Simulation summary

| Compound | Space group | Case | Functional | Refractive index at 589 nm with excitons | lab value |
|---|---|---|---|---|---|
| ScInAlN3 | P3m1 | +1% biaxial strain in the (0001) plane | G0W0+BSE | 2.869 | - |
| BaSiP2O8 | C2/m | -1% uniaxial strain along [010] | HSE06+BSE | 1.728 | - |
| Al2B3N5 | Imm2 | -1% biaxial strain in the (001) plane | HSE06+BSE | 2.185 | - |
| MgAl2GeN4 | I-42m | -1.5% biaxial strain in the (100) plane | HSE06+BSE | 2.284 | - |
| Ba2SrMgS4 | Cmmm | - | G0W0+BSE | 2.340 | - |
| α-PbO2-type GeO2 | - | - | HSE06+BSE | 2.065 | GeO2 (phase not stated): refractive index 2.016 (at 589 nm, 6-coordinate polymorph) |
| CsBeBr3 | Cmc2_1 | - | G0W0+BSE | 1.715 | - |
| Mg2ZrTiO6 | C2/m | - | HSE06+BSE | 2.274 | - |
| ScGaN2 | R3m | on the lattice of ScAlN2 | HSE06+BSE | 2.546 | - |
| ilmenite-type ZnSiO3 | R-3 | - | G0W0+BSE | 1.860 | ZnSiO3 (amorphous): refractive index 1.65 (at 589 nm) |
| Sr2SeH2 | I4/mmm | - | HSE06+BSE | 2.462 | - |
| MgS | P4_2/mnm | -2% biaxial strain in the (110) plane | HSE06+BSE | 2.229 | unstrained MgS (Fm-3m): refractive index 2.271 (at 589 nm, 298 K) |
| Li2YAlO4 | I-42m | on the lattice of Li2LaAlO4 | G0W0+BSE | 1.975 | - |
| LaPbSbO6 | P312 | at 5 GPa | G0W0+BSE | 1.986 | - |
| CsRbY2O4 | P-6m2 | on the lattice of CsRbLa2O4 | HSE06+BSE | 2.100 | - |
| NaLaTiO4 | P4/nmm | - | G0W0+BSE | 2.060 | - |
| AlGaN2 | P3m1 | 1 + 1 superlattice | HSE06+BSE | 2.304 | - |
| MgZnSSe | P-4m2 | +3% biaxial strain in the (001) plane | HSE06+BSE | 2.515 | - |
| BaSrAl4O8 | P-31m | - | HSE06+BSE | 1.808 | - |
| Ca2ZnO2I2 | C2/m | - | HSE06+BSE | 2.291 | - |
| Ca4Ga6O13 | I-43m | - | HSE06+BSE | 1.793 | - |
| RbBeCl3 | Cmc2_1 | +1.6% uniaxial strain along [001] | HSE06+BSE | 1.753 | - |
| AlB3N4 | Pm | -0.5% uniaxial strain along [001] | HSE06+BSE | 2.334 | - |
| zincblende BAs | - | +3.38% shear strain between [110] and [001] | HSE06+BSE | 3.363 | unstrained BAs (F-43m): refractive index 3.04 (at 908 nm, Fabry-Perot interference) |
| CaTa2O6 | P4/mmm | - | HSE06+BSE | 2.294 | - |
| C | Fd-3m | - | HSE06+BSE | 2.521 | refractive index 2.41 (diamond, average index) |
| Na2TlInBr4 | P2/m | -3% uniaxial strain along [100] | HSE06+BSE | 2.317 | - |
| GaAl7N8 | Cmmm | +2% biaxial strain in the (001) plane, other dimensions held | HSE06+BSE | 2.399 | - |
| CsRbLi2Se2 | P4mm | - | G0W0+BSE | 2.119 | - |
| MgZn2S3 | P3m1 | - | HSE06+BSE | 2.433 | - |
| ScInGa2N4 | Cm | - | HSE06+BSE | 3.037 | - |
| wurtzite AlN | P6_3mc | - | HSE06+BSE | 2.208 | refractive index 2.1 (infrared) |